crystal & symmetry & case & theory & result & observed \\
\hline
ZnS & Cmc21 & - & DFT (PBEsol) & mean atomic volume 19.3 Å3/atom & ZnS (8-layer polytype, P63mc): volume 19.71 Å³/atom (diffraction) \\
C49-titanium disilicide & - & (001) slab, slab thickness = 8.9 Å & DFT (PBEsol) & vacuum work function 4.56 eV & TiSi2 (Fddd): work function 4 eV (approximate mid-value of reported values) \\